{"compound": "Sr2Ni", "space_group": "P-1", "method": "HSE06 hybrid DFT", "calculated band gap [eV]": 0.00}
{"compound": "KNaLiRhH6", "space_group": "#216", "method": "HSE06 hybrid DFT", "calculated band gap [eV]": 4.16}
{"compound": "ScNbC2", "space_group": "P63/mmc", "system": "(11-20) surface, 8.0 Å film", "method": "HSE03", "calculated band gap [eV]": 0.00}
{"compound": "KLi2AcBi2(11-20) surface", "space_group": "#164", "system": "9.8 Å slab", "method": "DFT (PBEsol)", "calculated band gap [eV]": 0.56}
{"compound": "Ba3In2Bi4", "system": "(010) film, about 7 Å thick (on the ordered crystal's own axes)", "method": "HSE06 hybrid DFT", "calculated band gap [eV]": 0.43}
{"compound": "Cs2Te3", "space_group": "Immm", "system": "(100) surface, 4.4 Å film", "method": "HSE06 hybrid DFT", "calculated band gap [eV]": 1.76}
{"compound": "Ru2CoNi2Al3(11-20) surface", "space_group": "#160", "system": "4.1 Å slab", "method": "r2SCAN+rVV10", "calculated band gap [eV]": 0.00}
{"compound": "CoCu4(10-11) surface", "space_group": "#166", "system": "8.6 Å slab", "method": "r2SCAN meta-GGA", "calculated band gap [eV]": 0.00}
{"compound": "RbSeS2", "space_group": "#1", "method": "MGGAC", "calculated band gap [eV]": 1.84}
{"compound": "MgHgZnS3", "space_group": "Imm2", "system": "(010) surface, 4.0 Å film", "method": "HSEsol", "calculated band gap [eV]": 2.95}
{"compound": "ordered Ba0.2Ca0.8Te0.4Se0.6", "space_group": "#8", "method": "HSE06 hybrid DFT", "calculated band gap [eV]": 2.45}
{"compound": "Ti2Mo5(0001) surface", "space_group": "#166", "system": "6.4 Å slab", "method": "HSE06 hybrid DFT", "calculated band gap [eV]": 0.00}
{"compound": "ordered OsOBr0.5Cl1.5", "space_group": "#5", "method": "r2SCAN+D3(BJ)", "calculated band gap [eV]": 0.00}
{"compound": "HgZnO2", "space_group": "I-42d", "method": "DFT (PBEsol)", "calculated band gap [eV]": 0.00}
{"compound": "alpha-Ga2O3", "space_group": "R-3c", "system": "(0001) surface, 4.5 Å film", "observed": "bulk Ga2O3 (α, corundum, R-3c): band gap = 5.1 eV", "method": "rSCAN", "calculated band gap [eV]": 2.84}
{"compound": "Ba3MgGe2(010) surface", "space_group": "#72", "system": "7.7 Å slab", "method": "DFT-LDA", "calculated band gap [eV]": 0.00}
{"compound": "alpha-V2O5", "space_group": "Pmmn", "observed": "optical gap = 2.47 eV (orthorhombic alpha-V2O5, powder, UV-Vis absorption)", "method": "r2SCAN+D3(BJ)", "calculated band gap [eV]": 2.11}
{"compound": "RuNi4(110) surface", "space_group": "#87", "system": "11.9 Å slab", "method": "MGGAC", "calculated band gap [eV]": 0.00}
{"compound": "Hf2PdGe2", "space_group": "P4/mbm", "method": "mBEEF", "calculated band gap [eV]": 0.00}
{"compound": "PtCu3Zn", "space_group": "C2/m", "system": "(001) surface, 16.5 Å film", "method": "DFT (PBEsol)", "calculated band gap [eV]": 0.00}
{"compound": "ZrPdGe(001) surface", "space_group": "#62", "system": "11.5 Å slab", "method": "HSE12+SOC", "calculated band gap [eV]": 0.00}
{"compound": "YCo2BGe", "system": "(100) film, about 7 Å thick (on the ordered crystal's own axes), with Pt for the outermost Co", "method": "HSE06 hybrid DFT", "calculated band gap [eV]": 0.00}
{"compound": "Ba2ZnAsSb", "space_group": "P21/m", "method": "r2SCANh", "calculated band gap [eV]": 1.13}
{"compound": "BaIrGe", "space_group": "#198", "method": "HSE06 hybrid DFT", "calculated band gap [eV]": 0.00}